Simulation summary

crystal  symmetry  system  theory  remark  result  experiment
ordered Mg0.5Zn0.5Te  #115  +0.5% equibiaxial strain in (100)  HSE06  -  theoretical VBM–CBM gap 2.44 eV  -
Cr  #229  -  r2SCAN  -  average volume per atom 11.2 A^3/atom  volume 11.99 Å³/atom (diffraction)
Zn4CdMgSe2Te4  #21  +1.2% shear, axes [100] and [010]  r2SCAN  without LO-TO splitting  highest Γ-point phonon frequency 288 1/cm  -
actinium yttrium thallium telluride Ac2YTl3Te6  #12  (010)-plane biaxial strain: +2%, cell clamped out of plane  PBEsol  -  strain energy Es 6.439 meV per atom; avg. in-plane stress (+ = tension) 1.339 GPa  -
FeB-type HfB  Pnma  -  HSE06  -  DOS near EF (about ±0.2 eV) 0.300 states/eV per atom  -
potassium aluminum sulfide KAlS2  #15  -  r2SCAN+D3(BJ)  doubtful: it includes the strain energy of another functional's geometry  ΔHf -1.56 eV/atom  -
InMgTlI2Br4  #5  -  r2SCAN  -  hole conductivity effective mass (directional harmonic mean) 0.918 mₑ  -
zinc-blende GaN  F-43m  -  PBEsol  -  static dielectric constant ε0 10.5  static permittivity 9.3 (zincblende)
ScZn2 intermetallic  #164  -  PBEsol  -  incompressibility 86 GPa  -
Ta4WRu3 intermetallic  #139  -  r2SCAN  -  electron-phonon resistivity at 300 K 62.2 μΩ-cm  -
ordered Hg0.5Cd0.5Se  #26  -  HSE06  -  average volume per atom 29.3 A^3/atom  -
ordered Hg0.25Zn0.75S0.25Te0.75  #156  +0.8% equibiaxial strain in (10-10)  Stillinger-Weber (force field)  -  strain energy Es 0.953 meV per atom; avg. in-plane stress (+ = tension) 0.701 GPa  -
ordered In0.5Ga0.5PO4  #5  -  LDA  without LO-TO splitting  highest Γ-point phonon frequency 1145 1/cm  -
beryllium cadmium selenide BeCd2Se3  #156  -  revM11  -  theoretical VBM–CBM gap 6.30 eV  -
ThCaRbCsSe4  #10  -  r2SCAN  -  static dielectric constant ε0 10.4  -
ordered Mg0.6Zn0.4O  #166  +1.6% equibiaxial strain in (0001)  r2SCAN  -  a 3.042 Å; lattice constant c 36.23 Å; calculated density 4.869 g/cc; average nearest-neighbour interatomic distance 2.121 Å; distance from oxygen to the closest atom in its first coordination shell 2.111 Å; distance from oxygen to the furthest atom in its first coordination sphere 2.153 Å  -